DFT results

Task: estimate the optPBE-vdW result for Tl2LaNaI6 [R3, No. 146].
Answer: harmonic average of the effective mass of holes over crystal directions 1.510 m_0

Q: What does N12 give for wurtzite-derived Mg2PN3?
A: The mean atomic volume is 10.5 A^3/atom.
In experiments on Mg2PN3 (Cmc21), the volume is 10.87 Å³/atom (diffraction).

Task: estimate the HSE06+D3 result for SnGeSSe3 [P3m1, No. 156] (+2.4% (0001) biaxial strain).
Answer: out-of-plane strain normal to (0001) -1.792 %

Task: estimate the r2SCAN meta-GGA result for PtVTi2 [Ama2, No. 40].
Answer: electronic density of states near the Fermi level (within about 0.2 eV) 0.805 states/eV per atom

Task: estimate the BLYP result for InLaSeTe [R3m, No. 160].
Answer: mean atomic volume 38.3 A^3/atom

Task: estimate the WC result for Cs2CAs2 [I4/mmm, No. 139].
Answer: harmonic average of the effective mass of holes over crystal directions 1.092 m_0

Task: estimate the DFT (PBEsol) result for HfRe3S4Te4 [R3m, No. 160].
Answer: mean atomic volume 22.2 A^3/atom

Task: estimate the r2SCAN meta-GGA result for Cu2AuGaSe4 [I-42m].
Answer: calculated density 6.631 g/cm³, average nearest-neighbour interatomic distance 2.411 Å, a 5.674 Å, c lattice constant 11.04 Å and mean bond length between the Cu site and its 4 nearest neighbours 2.386 Å

Q: What does DFT (PBEsol) give for RhCo3Ru2 [Pmm2, No. 25]?
A: The E_form is 0.12 eV per atom.

Q: What does MS1 give for Nb2MoAl [P42/mmc]?
A: The mean atomic volume is 16.7 A^3/atom.

Q: What does HSE06 hybrid DFT give for GaGdO3 [Pm-3m, No. 221] (remark: doubtful: the result may have an error that comes from the set-up or the analysis)?
A: The median ħω of optical transitions is 12.24 eV.

Q: What does DFT-LDA give for Mg3S2Se [P63mc, No. 186] (pressure: 2 GPa)?
A: The calculated energy gap is 3.02 eV.